Formula  Space group  Case  Method  Remark  Elastic constant C33 [GPa]  Elastic constant C44 [GPa]  Elastic constant C66 [GPa]  measured
Y3Ga5O12 garnet  -  -  GGA-PBE  -  251  84.8  84.8  C44 95.5 GPa (garnet)
cubic rubidium borohydride  F-43m  -  optB86b-vdW  -  37.9  5.2  5.2  -
hexagonal Cs2 O12 Te1 W3  P6_3  -  r²SCAN+D3  -  55.3  22.4  49.4  -
CuCrO2  R-3m  -  PBE0  -  486  28.6  87.0  C33 470 GPa (experimental value quoted from Aktas et al.)
PtAs2  Pa-3  -  rVV10  -  263  60.8  60.8  -
α-gallium nitride  -  -  r²SCANh  -  411  101  118  C33 398 GPa (wurtzite), C44 105 GPa (298 K), C66 122 GPa (wurtzite, Brillouin scattering)
kosmochlor (NaCrSi2O6)  -  -  optB88-vdW  -  277  67.5  96.2  -
Tl2Cd2(SO4)3  P213  -  r²SCAN+D3  D3 may have made this false  66.2  21.1  21.1  C44 19.5 GPa (I (cubic), single crystal, Brillouin scattering)
ErPdBi  F-43m  -  vdW-DF-cx  -  145  43.7  43.7  -
silicon-I  -  -  r²SCANh  -  171  83.4  83.4  C33 166.1 GPa (single crystal, sample axes, axes 1 and 2 not cube axes, laser ultrasonics group velocity), C44 80 GPa (single crystal, 300 K)
corundum-type titanium(III) oxide  -  -  LAK  -  266  97.5  99.5  -
rhombohedral Na3Li(SO4)2·6H2O  R3c  -  GGA-PBEsol  -  54.2  14.1  16.7  -
scheelite-type barium molybdate  -  -  PBE+D3  -  82.6  27.6  32.4  -
TbPO4  I41/amd  -  vdW-DF3-opt2  -  364  72.0  15.5  -
chalcopyrite copper gallium sulfide  -  -  GGA-PBE  -  106  49.6  50.1  -
B2 MgAg  -  -  OFR2  -  93.2  56.4  56.4  C44 48 GPa (B2, single crystal, 298 K)
rocksalt lithium chloride  Fm-3m  -  r²SCAN0  -  62.5  28.3  28.3  C44 24.6 GPa (rock-salt, single crystal, 298 K)
Pb  Fm-3m  -  vdW-DF-cx  -  55.9  21.0  21.0  C44 14.4 GPa (single crystal, 293 K, ultrasonic)
O'3-sodium nickel oxide  C2/m  -  AM05  -  190  62.6  76.1  -
B1 samarium monotelluride  -  4f states included as valence states  B3LYP  -  73.4  16.6  16.6  -
crednerite CuMnO2  -  -  GGA-PBE  -  330  29.8  36.8  -
orthorhombic barium zinc fluoride (BaZnF4)  Cmc2_1  -  revTPSS  -  74.9  17.8  27.2  -
rutile iron(II) fluoride  -  -  BLYP  -  143  31.8  66.1  C33 173.2 GPa (298 K)
cubic Laves phase lanthanum dialuminide  -  -  revPBE  -  134  40.8  40.8  -